[DFT-r2SCAN] NdTbS3 [Pnma]: B_0 = 84 GPa
[DFT-HSE06] orthorhombic Cu₂ZnSnS₄ (CZTS) [Pmn2₁]: high-frequency relative permittivity = 6.50, lowest zone-center optical phonon frequency = 58 cm-1, highest Γ-point phonon frequency including LO–TO splitting = 376 cm-1; vs measured: Cu2ZnSnS4 (I-4): electronic permittivity = 7.2 (room-temperature ellipsometry)
[r2SCAN+rVV10] rhombohedral ordered Hg₀.₂Cd₀.₈Se [R3m]: aa component of the lattice thermal conductivity tensor at 300 K (BTE with r2SCAN force constants) = 1.45 W m-1 K-1, b-axis lattice thermal conductivity at 300 K from the Boltzmann transport equation with r2SCAN = 1.45 W m-1 K-1, κ_L along c at 300 K (r2SCAN-BTE) = 0.80 W m-1 K-1, phonon mean free path at which the normalized cumulative κ_L reaches 0.5 (BTE with r2SCAN, T = 300 K) = 12.9 nm, lattice contribution to the thermal conductivity at 300 K (directional average, single isotope per element, r2SCAN + BTE) = 1.24 W m-1 K-1, relative weight of four-phonon processes in the scattering of heat-conducting phonons at 300 K (r2SCAN Boltzmann transport) = 37.6 %
[DFT-r2SCAN] rock-salt CdS [Fm-3m]: ΔE_f = -0.73 eV per atom; vs measured: CdS (P63mc): formation enthalpy = -149 kJ/mol (give or take 0.021, at 298 K, by oxide melt solution calorimetry)
[HSE06, of the electrons alone, at long wavelengths] LuZn3P3 [P63/mmc]: n_max − n_min = 0.016, refractive index n = 3.258
[DFT-r2SCAN] rhombohedral Sr₆ScAlB₆O₁₈(31-42) slab [R-3]: surface energy = 1.23 J m⁻²
[r2SCAN+U] monoclinic VCaSi₂O₆ [C2/c] (remark: without scattering by spins): κ_ph,a (300 K, r2SCAN+U BTE) = 7.03 W m-1 K-1, lattice thermal conductivity along the b axis at 300 K (BTE, r2SCAN+U) = 6.32 W m-1 K-1, c-axis lattice thermal conductivity at 300 K from the Boltzmann transport equation with r2SCAN+U = 10.73 W m-1 K-1, r2SCAN+U Boltzmann-transport lattice thermal conductivity κ_l along the highest-κ direction at 300 K = 10.87 W m-1 K-1, average κ_L at 300 K without isotope scattering (r2SCAN+U, phonon BTE) = 8.11 W m-1 K-1
[r2SCAN's bands fitted to HSE06's (with spin-orbit coupling)] rhombohedral WLa₆O₁₂ [R-3]: E_g used (HSE06+SOC) = 4.49 eV
[DFT-r2SCAN] FeCo3 [Fm-3m]: atomic volume = 11.2 Å3/atom
[DFT-r2SCAN] ScHf2Ga3 [Amm2]: ΔE_f = -0.61 eV per atom
[DFT-HSE06] orthorhombic MgB₂O₄ (magnesium metaborate) [Pbcn], temperature: 300: lattice thermal conductivity along the c axis at 300 K (BTE, HSE06) = 4.22 W m-1 K-1
[r2SCAN+rVV10] B1 calcium sulfide: ΔE_f = -2.48 eV per atom; vs measured: formation enthalpy = -482 kJ/mol (cubic)